{"formula": "Cs12H11FS6Se4Te", "sg": "Pm, no. 6", "xc": "r2SCAN+rVV10", "calculated density [g/cm^3]": 3.92, "formation energy with respect to competing phases [meV atom⁻¹]": 25, "crystal binding energy relative to isolated atoms [eV atom⁻¹]": 2.95}
{"formula": "Ga8Ru3Ba2", "sg": "C2/m, no. 12", "xc": "SCAN", "net spin moment [μB per atom]": 0.0}
{"formula": "AgZr2H3", "sg": "P4/nmm, no. 129", "case": "(001)-oriented surface", "xc": "RPBE", "remark": "on (001), nearest to Zr", "ΔE‡(N2* dissociation, RPBE) [eV]": 2.08, "E_ads(dissociated N2, adjacent fragments, RPBE) [eV]": -1.23}
{"formula": "L12 Pt3Mn", "xc": "DFT-r2SCAN", "V/N [Å^3/atom]": 15, "experimental value": "volume = 14.83 Å³/atom (diffraction)"}
{"formula": "Na3Y4AgSe6S2", "sg": "P2/m", "xc": "derived from HSE06, and from the study of doping limits (r2SCAN, against HSE06's band edges)", "energy difference between the n-type and p-type doping limits [eV]": 0.67}
{"formula": "Au4BaK2", "sg": "R-3m, no. 166", "xc": "r2SCAN+rVV10", "K0 [GPa]": 14}
{"formula": "CuHoO2", "sg": "R-3m, no. 166", "xc": "DFT-HSE06", "remark": "4f levels left out", "calculated smallest valence-to-conduction band separation at the same k-point [eV]": 4.01}
{"formula": "tetragonal barium tetrafluorostannate", "xc": "DFT-r2SCAN", "K0 [GPa]": 26}
{"formula": "LaTl2Cl5", "sg": "Pnma, no. 62", "case": "(211)-oriented surface", "xc": "r2SCAN+rVV10", "remark": "perhaps lowered by a distortion", "E_surf [J m⁻²]": 0.3}
{"formula": "SnBeF6", "sg": "R-3, no. 148", "xc": "DD-r2SCANH with spin-orbit coupling", "minimum direct energy gap less the fundamental gap with the dielectric-dependent hybrid DD-r²SCANH [eV]": 0.03}
{"formula": "Sn2GeO6", "sg": "P-421m, no. 113", "xc": "the study of doping limits (r2SCAN, against HSE06's band edges)", "depth of the n-type pinning level below the bottom of the conduction band [eV]": -1.98, "p-type pinning level E_pin − E_VBM [eV]": 1.24}
{"formula": "TaWGaB2", "sg": "Pmmn", "case": "(001) surface", "xc": "DFT-r2SCAN", "remark": "on (001), next to Ga", "dissociation barrier of adsorbed H2O (r2SCAN) [eV]": 0.41, "energy of the H2O dissociation transition state with the r2SCAN functional [eV]": -0.07, "r2SCAN dissociative adsorption energy of H2O (adjacent fragments) [eV]": -1.26}
{"formula": "Zr23O4N28", "sg": "C2/m, no. 12", "xc": "DFT-r2SCAN", "calculated energy band gap [eV]": 1.2}
{"formula": "Al4CuTi5", "sg": "P4/m, no. 83", "case": "(130)-oriented surface", "xc": "DFT-r2SCAN", "work function [eV]": 3.9}
{"formula": "InCuIrCoHf3Sb2", "sg": "P3m1, no. 156", "case": "(0001)-oriented surface, spin-unpolarized", "xc": "DFT-r2SCAN", "remark": "may be polar", "E_surf [J m⁻²]": 1.8}
{"formula": "NbRbB2O6", "sg": "Cmc21, no. 36", "xc": "DFT-r2SCAN", "V/N [Å^3/atom]": 15, "experimental value": "NbRbB2O6 (Pc): volume = 13.71 Å³/atom (diffraction)"}
{"formula": "Sb4PoTe2", "sg": "R-3m, no. 166", "xc": "r2SCAN+D4", "formation energy per atom [eV atom⁻¹]": 0.0}
{"formula": "PtMo", "sg": "Pmma, no. 51", "case": "(100)-oriented surface", "xc": "DFT-r2SCAN", "E_surf [J m⁻²]": 2.5}
{"formula": "Ni6Zn5Sb2", "sg": "R-3m", "xc": "DFT-r2SCAN", "formation energy per atom [eV atom⁻¹]": -0.2}
{"formula": "Ga3Zn5Th8Si10", "sg": "Amm2, no. 38", "xc": "DFT-r2SCAN", "calculated density [g/cm^3]": 8.32, "formation energy with respect to competing phases [meV atom⁻¹]": 37, "electronic density of states at the Fermi level N(EF) [per eV per atom]": 0.50}
{"formula": "CsAlF4 (cesium tetrafluoroaluminate)", "sg": "I41/a, no. 88", "xc": "DFT-HSE06", "calculated smallest valence-to-conduction band separation at the same k-point [eV]": 9.25}
{"formula": "FeCo2Pd3", "sg": "Cmmm", "case": "neutral Fe vacancy", "xc": "DFT-r2SCAN", "total magnetic moment change ΔM upon vacancy formation [μB]": -2.89}
{"formula": "CrZn13O14", "sg": "P1, no. 1", "xc": "DFT-PBEsol", "V/N [Å^3/atom]": 12}
{"formula": "MgSi4C4O", "sg": "P3m1, no. 156", "xc": "r2SCAN+rVV10", "formation energy per atom [eV atom⁻¹]": -0.8}
{"formula": "BiSn2Zr2Y3", "sg": "Cmcm, no. 63", "xc": "DFT-r2SCAN", "formation energy per atom [eV atom⁻¹]": -0.8}
{"formula": "TaSc23Se24S24", "sg": "P1, no. 1", "xc": "DFT-r2SCAN", "calculated density [g/cm^3]": 4.22, "formation energy with respect to competing phases [meV atom⁻¹]": 88, "crystal binding energy relative to isolated atoms [eV atom⁻¹]": 4.88, "electronic density of states at the Fermi level N(EF) [per eV per atom]": 0.08}
{"formula": "Rb2MgSnO4", "sg": "I-4", "xc": "DFT-HSE06", "calculated smallest valence-to-conduction band separation at the same k-point [eV]": 4.36, "calculated density [g/cm^3]": 4.27, "formation energy with respect to competing phases [meV atom⁻¹]": 35}
{"formula": "Al5Si18C20PN4", "sg": "Pm, no. 6", "xc": "HSEsol", "calculated density [g/cm^3]": 3.28, "formation energy with respect to competing phases [meV atom⁻¹]": 44}
{"formula": "TaBiNa6O8", "sg": "P2, no. 3", "case": "(011)-oriented surface", "xc": "DFT-r2SCAN", "E_surf [J m⁻²]": 0.7}
{"formula": "Ni4La", "sg": "R-3m, no. 166", "xc": "DFT-r2SCAN", "calculated density [g/cm^3]": 8.43, "formation energy with respect to competing phases [meV atom⁻¹]": 26, "crystal binding energy relative to isolated atoms [eV atom⁻¹]": 4.73, "electronic density of states at the Fermi level N(EF) [per eV per atom]": 0.67}
{"formula": "YGd2O3ClF2", "sg": "P-3m1, no. 164", "xc": "r2SCAN+rVV10", "calculated energy band gap [eV]": 2.5}
{"formula": "WTa11La6CsO40", "sg": "P-1, no. 2", "xc": "DFT-r2SCAN", "calculated density [g/cm^3]": 6.25, "formation energy with respect to competing phases [meV atom⁻¹]": 127, "crystal binding energy relative to isolated atoms [eV atom⁻¹]": 7.14}